Q: What does DFT-PBEsol give for a thin (110)-oriented layer of Zr<sub>2</sub>PdZn (about 10 Å thick, with Pt for the outermost Pd)?
A: The WF is 4.4 eV.

Q: What does DFT-r2SCAN give for an Ag atom occupying a Zn lattice site in ordered Cd<sub>0.5</sub>Zn<sub>0.5</sub>Se<sub>0.5</sub>Te<sub>0.5</sub> (space group R3m, No. 160) (1 in 7)?
A: The calculated max. energy gap near E<sub>F</sub> is 0.732 eV and the calculated E<sub>LUMO</sub> − E<sub>HOMO</sub> is 0.000 eV.

Q: What does HSE06@PBE give for the (010) surface of LiBeBO3 (space group P-1) (7.9 Å film)?
A: The calculated minimum direct band gap is 6.398 eV.

Q: What does PBE+D3(BJ) give for a neutral Ga self-interstitial in ordered In<sub>0.25</sub>Ga<sub>0.75</sub>As<sub>0.5</sub>Sb<sub>0.5</sub> (space group Pm, No. 6) (32-atom cell, from the pure elements) (remark: doubtful: it includes the strain energy of another functional's geometry)?
A: The E<sub>f</sub> is 1.0 eV.

Task: estimate the DFT-PBEsol result for a nanosheet of ordered SnS<sub>1.5</sub>Se<sub>0.5</sub>.
Answer: ionisation energy 6.2 eV

Task: estimate the vdW-DF result for ordered In<sub>0.5</sub>Ga<sub>0.5</sub>As<sub>0.25</sub>P<sub>0.25</sub>Sb<sub>0.5</sub> (space group Cm, No. 8) (remark: doubtful: it includes the strain energy of another functional's geometry).
Answer: enthalpy of formation -0.1 eV/atom

Task: estimate the HSE06@PBE result for GaAl4As5 (space group Cm).
Answer: calculated E<sub>g</sub> 2.1 eV

Task: estimate the PBE+rVV10L result for a Ta atom occupying a Zr lattice site in Zr<sub>2</sub>TiN<sub>3</sub> (space group P-3m1, No. 164) (1 in 8).
Answer: electronic density of states near the Fermi level (within about 0.4 eV) 0.351 states/eV per atom

Q: What does DFT-PBE give for Ta<sub>4</sub>Nb<sub>2</sub>N<sub>3</sub> (space group C2/m, No. 12)?
A: The electronic density of states near the Fermi level (within about 0.4 eV) is 0.396 states/eV per atom and the formation energy referenced to the P-31m phases of Nb<sub>2</sub>N and Ta<sub>2</sub>N is -4.426 meV atom⁻¹.

Task: estimate the DFT-PBEsol result for InGa2P3 (space group Cmc21).
Answer: enthalpy of formation -0.3 eV/atom

Q: What does DFT-PBE give for NaLaHf<sub>2</sub>O<sub>6</sub> (space group Imm2, No. 44)?
A: The electron band mass is 0.83 mₑ.

Q: What does DFT (LDA) give for a sheet of Zr2N2ClBr (space group R3m) (1 layer) (remark: doubtful)?
A: The ionisation energy is 6.3 eV.

Q: What does DFT-r2SCAN give for the (100) surface of MnVO4 (space group Cmmm) (12.6 Å film)?
A: The magnetization M is 0.7 μ_B/atom.

Task: estimate the BLYP result for a (11-20) slab of PdSe (space group P6<sub>3</sub>/mmc, No. 194) (3.8 Å film) (remark: doubtful: it includes the strain energy of another functional's geometry).
Answer: γ<sub>surf</sub> 0.1 J m⁻²

Q: What does DFT-PBE give for Fe<sub>2</sub>Co<sub>3</sub>Ni<sub>3</sub> (space group P4mm, No. 99) (remark: doubtful: it includes the strain energy of another functional's geometry)?
A: The enthalpy of formation is 0.0 eV/atom.

Task: estimate the MACE-MPA-0 (machine-learned potential) result for Pb substituting for Ga (site 1 of 3) in GaBN2 (space group P3m1) (1 in 12).
Answer: substitution energy E<sub>sub</sub> 5.0 eV

Q: What does AM05 give for a (0001) slab of dhcp Co (9.9 Å film)?
A: The magnetization M is 1.6 μ_B/atom.

Task: estimate the HSE06@PBE result for a nanosheet of HfSSe (space group P3m1, No. 156) (3 layers).
Answer: calculated minimum direct band gap 2.513 eV

Q: What does DFT-PBEsol give for ScAl2InO6 (space group R3)?
A: The theoretical density is 4.989 g cm⁻³, the average nearest-neighbor distance ⟨d<sub>NN</sub>⟩ is 1.963 Å, the a is 5.127 Å, the cell length c is 13.59 Å, the mean bond length at the Al site for 6-fold coordination is 1.952 Å and the mean bond length at the In site for 6-fold coordination is 2.185 Å.

Q: What does DFT (LDA) give for a (010) slab of MnP-type PtSi (7.2 Å film)?
A: The electronic density of states near the Fermi level (within about 0.4 eV) is 0.395 states/eV per atom.

Task: estimate the MACE-MPA-0+D3(BJ) (machine-learned potential) result for W3MoS8 (space group Cm).
Answer: V/N 18 Å³/atom

Task: estimate the DFT-PBEsol result for BaS<sub>3</sub> (space group P-42<sub>1</sub>m, No. 113).
Answer: max. Γ phonon freq. (computed cell) 456.2 cm-1

When GeS (orthorhombic (GeS-type, Pnma)) is measured, the ionisation energy is 5.7 eV (photoemission).
Q: What does DFT (LDA) give for a nanosheet of alpha-GeS (3 layers)?
A: The ionisation energy is 5.1 eV.

Q: What does DFT-PBE give for a neutral Zn vacancy (next to 3 S and 1 Se) in Zn3SSe2 (space group P63mc) (36-atom cell, from the pure elements)?
A: The E<sub>f</sub> is 3.6 eV.